Computed values

LAK run on B2 VRu [Pm-3m, no. 221] finished: volume per atom = 14 A^3/atom; vs experimental value: volume = 13.50 Å³/atom (diffraction)
DFT-PBE run on PbZrO3 (lead(II) zirconate) [P4mm, no. 99], under biaxial strain of +1.5% in the (100) plane finished: volume per atom = 15 A^3/atom; vs experimental value: unstrained PbZrO3 (Pbam): volume = 14.25 Å³/atom (300 K, diffraction)
DFT (LDA) run on ilmenite CdTiO3 [R-3], +1% biaxial strain in the (0001) plane finished: volume per atom = 12 A^3/atom; vs experimental value: unstrained CdTiO3 (R-3): volume = 11.85 Å³/atom (diffraction)
DFT-r2SCAN run on As1 B1 In1 Sb1 [R3m, no. 160] finished: volume per atom = 22 A^3/atom
PET-OMat-S (machine-learned potential) run on Fe1 Nb1 O6 Sn2 [P4/mmm, no. 123], at 6 gigapascals finished: volume per atom = 13 A^3/atom
PET-MAD-S 1.6 (machine-learned potential) run on As1 In3 P2 [C222, no. 21], +1% strain applied along the [010] axis finished: volume per atom = 27 A^3/atom
PET-OMat-S (machine-learned potential) run on Co3 Fe2 Ni2 [I4mm, no. 107], +3.6% strain applied along the [110] axis finished: volume per atom = 11 A^3/atom
DFT-PBE run on rock-salt TiN [Fm-3m] finished: volume per atom = 10 A^3/atom; vs experimental value: volume = 9.51 Å³/atom (diffraction)
DFT-PBE run on TiC (titanium(IV) carbide) [P63mc, no. 186] finished: volume per atom = 11 A^3/atom; vs experimental value: TiC (Fm-3m): volume = 10.13 Å³/atom (diffraction)
PET-OMat-S (machine-learned potential) run on Au3 Sb1 [Pmm2, no. 25] finished: volume per atom = 20 A^3/atom
PET-OMat-S (machine-learned potential) run on Al1 B2 In1 N4 [Pm, no. 6], under biaxial strain of +1% in the (010) plane finished: volume per atom = 11 A^3/atom
DFT-PBE run on CoH3 [R-3c] finished: volume per atom = 6 A^3/atom